YNiP [P63/mmc] by LDA → volume 16 Å³/atom
MgY2GeN4 [I-42m] by vdW-DF-cx → volume 15 Å³/atom
tetragonal Ti2ZnGe [I4/mmm, tetragonal] by PBEsol → volume 15 Å³/atom
orthorhombic NbVCu8 [Cmmm, orthorhombic] by HSE06 → volume 13 Å³/atom
tetragonal ordered Ge0.25Si0.75 [P-4m2, tetragonal], (001) biaxial strain, ε = -1.5% by GFN1-xTB (tight binding) → volume 22 Å³/atom
trigonal Cd3Zn3SeTe5 [P3m1, trigonal], pressure: 2 GPa by PBEsol → volume 29 Å³/atom
tetragonal AgBS2 [I-42d, tetragonal] by LDA → volume 15 Å³/atom
MgZn2O3 [P3m1] by SCAN+rVV10 → volume 12 Å³/atom
infinite-layer CaCuO2, (100) biaxial strain, ε = +1% by PBEsol → volume 12 Å³/atom
cubic Ba2TiSnO6 [Fm-3m, cubic], pressure: 1.5 GPa by BLYP → volume 14 Å³/atom
orthorhombic HfSi2GeS8 [Cmm2, orthorhombic] by LDA → volume 19 Å³/atom
Mg3BN3 [P4/mmm], -1.5% biaxial strain in the (001) plane by r2SCAN → volume 10 Å³/atom; vs experiment: unstrained Mg3BN3 (P63/mmc): volume 12.46 Å³/atom (diffraction)
CdSn4Te5 [I4/mmm] by HSEsol → volume 30 Å³/atom
Li3ScBi2 [P-3m1] by PBEsol → volume 20 Å³/atom
monoclinic Au3Sn6BiSb2 [C2/m, monoclinic] by PBEsol → volume 25 Å³/atom
B4PAs2Sb [R3m], +0.5% biaxial strain in the (11-20) plane by r2SCAN → volume 14 Å³/atom
CdO [Fm-3m] by r²SCAN+D3(BJ) → volume 13 Å³/atom; vs experiment: volume 12.95 Å³/atom (diffraction)
trigonal CdPb5Se3Te3 [P3m1, trigonal] by r2SCAN → volume 38 Å³/atom
cubic BaSnO3 [Pm-3m, cubic] by SevenNet-l3i5 (machine-learned potential) → volume 15 Å³/atom; vs experiment: volume 13.87 Å³/atom (diffraction)
tetragonal TiAuIn2 [P4/mmm, tetragonal] by BLYP → volume 21 Å³/atom
rhombohedral ordered Sn0.9Si0.1 [R3m, rhombohedral] by PET-MAD-S 1.6 (machine-learned potential) → volume 34 Å³/atom
rhombohedral NaRhF6 [R-3, rhombohedral] by mBEEF → volume 14 Å³/atom
orthorhombic K2Li4BiAs [Pmm2, orthorhombic] by r²SCAN+SOC → volume 26 Å³/atom
NaCaHgSb [F-43m] by PBEsol → volume 26 Å³/atom
Cu4Sn [I4/m], +1.6% biaxial strain in the (001) plane by r2SCAN → volume 14 Å³/atom
In2Al2P3Bi [Amm2] by PET-OMat-S (machine-learned potential) → volume 26 Å³/atom
tetragonal SrScAg5 [I-4m2, tetragonal] by PET-OMat-S (machine-learned potential) → volume 22 Å³/atom
tetragonal ordered K0.5Cs0.5AlSi [P4mm, tetragonal] by mBEEF → volume 29 Å³/atom
V2AlC [R3m] by rVV10 → volume 12 Å³/atom
hexagonal Zr3Sn [P6_3/mmc, hexagonal] by HSE06 → volume 22 Å³/atom; vs experiment: Zr3Sn (Pm-3n): volume 22.31 Å³/atom (diffraction)
cubic Ba2NiSbO6 [Fm-3m, cubic] by BLYP → volume 14 Å³/atom
triclinic C4F12P2 [P-1, triclinic], pressure: 0.5 GPa by r²SCAN+D3(BJ) → volume 13 Å³/atom